formula & symmetry & system & experiment & functional & remark & result \\
\hline
MgLi₂ & Fd3̄m & biaxially strained by +1% in the (001) plane & - & SevenNet-0 (machine-learned potential) & - & V/N 19.9 Å³/atom \\
Pb₆C₅ & C2/m & - & - & PBE & - & near-Fermi-level density of states (DOS, window half-width ≈ 0.4 eV) 0.415 states/eV per atom \\
Ba₃ScCoO₆ & R3̄c & - & - & r2SCAN & - & largest local spin magnetic moment μ_spin 0.000 Bohr magnetons \\
Ag₃BrI₂ & P3̄m1 & - & - & MACE-MPA-0 (machine-learned potential) & - & V/N 27.8 Å³/atom \\
Li2FeNiO4 & I-4m2 & -0.8% biaxial strain in the (110) plane & - & PBEsol & doubtful & near-Fermi-level density of states (DOS, window half-width ≈ 0.2 eV) 0.615 states/eV per atom \\
PtSi5C5Sn & P3m1 & - & - & PBEsol & - & D_calc 5.768 g/cc; nearest-neighbor distance averaged over all atoms 1.935 Å; unit-cell parameter a 3.167 Å; length of lattice vector c 17.05 Å; mean Pt-site bond distance (CN = 4) 2.376 Å \\
TiWO₅ & Pm & - & - & r2SCAN0 & - & calculated direct band gap 3.534 eV \\
Pb₂Si₃C₃Sn₂ & R3m & - & - & PBEsol & doubtful: it includes the strain energy of another functional's geometry & E_form 0.38 eV/atom \\
Ba₂CuSe₃ & P6̄ & - & - & PET-MAD-S 1.6 (machine-learned potential) & - & V/N 39.3 Å³/atom \\
TaSTe & P6̄m2 & lattice parameters set to ReSTe values & - & LAK & - & near-Fermi-level density of states (DOS, window half-width ≈ 0.2 eV) 0.915 states/eV per atom \\
RuO₂ & P4₂/mnm & biaxially strained by -1.2% in the (001) plane & - & GFN1-xTB (tight binding) & - & strain energy E_s 2.197 meV atom⁻¹; ⟨σ_∥⟩ (tension positive) -3.709 GPa \\
Na2Mg2SiSe & Pmm2 & - & - & PW91 & - & E_form -0.36 eV/atom \\
NbWMo₂S₈ & P3m1 & uniaxial strain ∥ [11̄00]: +1.5%, transverse dimensions constant & - & rev-vdW-DF2 & doubtful & near-Fermi-level density of states (DOS, window half-width ≈ 0.4 eV) 0.186 states/eV per atom \\
K₃NbO₈ & I4̄2m & - & - & MACE-MPA-0 (machine-learned potential) & - & V/N 16.3 Å³/atom \\
CoPS₃ & C2/m & - & - & r2SCAN+rVV10 & - & near-Fermi-level density of states (DOS, window half-width ≈ 0.2 eV) 0.392 states/eV per atom \\
rock-salt LiCl & Fm3̄m & ε_[111] = -2%, uniaxial & LiCl (Fm-3m): highest zone-centre phonon = 201 cm⁻¹ (film, far-infrared transmission) & PBE & without LO-TO splitting & highest Γ-point phonon frequency 187 cm⁻¹ \\
Li₈TiO₆ & R3̄ & 9 GPa & - & PBEsol+U & - & V/N 7.8 Å³/atom \\
ordered LaNi₄Al₀.₅Ga₀.₅ & P6̄m2 & - & - & r2SCAN & - & E_form -0.37 eV/atom \\
Ni₃Ag₃Al₂ & Pmm2 & biaxially strained by +1% in the (001) plane & - & PBE & - & largest Ni–ligand distance in the first coordination shell 2.991 Å; out-of-plane strain ε_⊥ for the (001) orientation -1.173 % \\
ZrPtS₄ & P2/c & 1 GPa & - & HSE06@PBE & - & calculated band gap 1.41 eV \\
ordered GaP₀.₂As₀.₄Sb₀.₄ & Cm & - & - & MACE-MPA-0 (machine-learned potential) & - & compression modulus 57 GPa \\
Sn₂CSiO₈ & C2 & biaxially strained by +2% in the (100) plane & - & mBJ & - & effective mass of electrons 0.84 m₀ \\
YScN₂ & P4/mmm & - & - & r2SCAN & - & harmonic mean of the directional hole effective masses 0.359 m₀ \\
Li₈PbO₆ & R3̄ & ε_[0001] = +0.8%, uniaxial & - & PBE & doubtful & harmonic mean of the directional hole effective masses 1.530 m₀ \\
RuBi2FeO6 & R3 & - & - & PET-OMat-S (machine-learned potential) & without LO-TO splitting & highest Γ-point phonon frequency 605 cm⁻¹ \\
half-Heusler TiPtGe & F4̄3m & biaxially strained by +1% in the (111) plane & - & PBEsol & - & calculated direct band gap 1.739 eV \\
ordered Ir₂Ge₀.₅Si₀.₅ & P6̄m2 & 6 GPa & - & PBEsol+SOC & - & near-Fermi-level density of states (DOS, window half-width ≈ 0.2 eV) 0.494 states/eV per atom \\
HfSiC₂ & R3m & - & - & r2SCAN+rVV10 & doubtful & harmonic mean of the directional hole effective masses 1.122 m₀ \\
TiO₂ & P3₁21 & uniaxial strain ∥ [0001]: +1.5%, transverse dimensions constant & - & PBE & - & nearest-neighbor distance averaged over all atoms 1.827 Å; minimum first-shell coordination distance d_min of O 1.827 Å; largest O–ligand distance in the first coordination shell 1.827 Å \\
SnS & P63mc & on the lattice of PbS & - & LDA & - & near-Fermi-level density of states (DOS, window half-width ≈ 0.2 eV) 0.064 states/eV per atom \\
ordered MoSSe₀.₅Te₀.₅ & P3m1 & biaxially strained by +1.5% in the (0001) plane & - & PBE+D3(BJ) & - & V/N 19.8 Å³/atom \\
Suzuki-type Li₆CoCl₈ & - & biaxially strained by -3.6% in the (001) plane & - & PBE & - & largest local spin magnetic moment μ_spin 2.477 Bohr magnetons; strain energy E_s 3.296 meV atom⁻¹; ⟨σ_∥⟩ (tension positive) -2.155 GPa \\